Computed values

Within PBEsol, NaBSe2 (#122) is found to have a mass per unit volume of 4.096 g cm⁻³, an average nearest-neighbor distance ⟨dNN⟩ of 2.273 Å, a length of lattice vector a of 6.232 Å, a lattice constant c of 8.005 Å and an avg. NN distance at the Na site (4 neighbors) of 2.852 Å.
Within r2SCAN, beta-NbBiO4 (+0.5% isotropic strain within the (010) plane) is found to have an average volume per atom of 13.8 Å³ per atom. In the lab, unstrained NbBiO4 (P-1) shows a volume of 13.55 Å³/atom (diffraction).